Sc2InAlN4 (#47), under 5 GPa / PBEsol / mean atomic volume: 10.6 Å^3/atom
CeO2 (cerium dioxide) (#136) / PBEsol / mean atomic volume: 15.5 Å^3/atom; vs measured: CeO2 (Fm-3m): volume = 13.20 Å³/atom (diffraction)
Cd4SSe2Te (#6), -1.5% [010] uniaxial strain / PBE / mean atomic volume: 30.2 Å^3/atom
MgH2 (Imma), started as C2/m / PBE / mean atomic volume: 17.1 Å^3/atom; vs measured: MgH2 (P42/mnm): volume = 10.27 Å³/atom (diffraction)
SnTiO4 (#31) / PBE / mean atomic volume: 11.6 Å^3/atom
Co3Pt2Pd (#123) / SevenNet-l3i5 (machine-learned potential) / mean atomic volume: 13.5 Å^3/atom
pseudobrookite-type magnesium dititanate / PBEsol / mean atomic volume: 11.3 Å^3/atom; vs measured: volume = 11.37 Å³/atom (diffraction)
SnGe (P3m1), +2.4% biaxial strain in the (0001) plane / PET-OMat-S (machine-learned potential) / mean atomic volume: 31.4 Å^3/atom
RuCo3 (#166), -2% (0001) biaxial strain / PBEsol / mean atomic volume: 10.9 Å^3/atom
NaSbSeTe (#156) / PBEsol / mean atomic volume: 33.5 Å^3/atom
CsCl-type MnPd / r2SCAN (remark: not the ground state) / mean atomic volume: 15.0 Å^3/atom; vs measured: volume = 15.63 Å³/atom (diffraction)
RuNiCuAl (#99) / SevenNet-0 (machine-learned potential) (remark: doubtful: it relaxed to a cell whose proportions differ from the given one's by over 8%) / mean atomic volume: 12.6 Å^3/atom
Li8SnO6 (octalithium stannate) (#148) / rigid-ion Morse (force field) / mean atomic volume: 8.9 Å^3/atom; vs measured: volume = 8.77 Å³/atom (diffraction)
ScYAl2O6 (#146) / MACE-MPA-0 (machine-learned potential) / mean atomic volume: 10.3 Å^3/atom
Li2PtPdZn4 (#166), -1% [11-20] uniaxial strain / LDA / mean atomic volume: 13.1 Å^3/atom
CsCl-type CsI (Pm-3m), -1.2% biaxial strain in the (110) plane / SCAN / mean atomic volume: 47.8 Å^3/atom; vs measured: unstrained CsI (Pm-3m): volume = 47.62 Å³/atom (diffraction)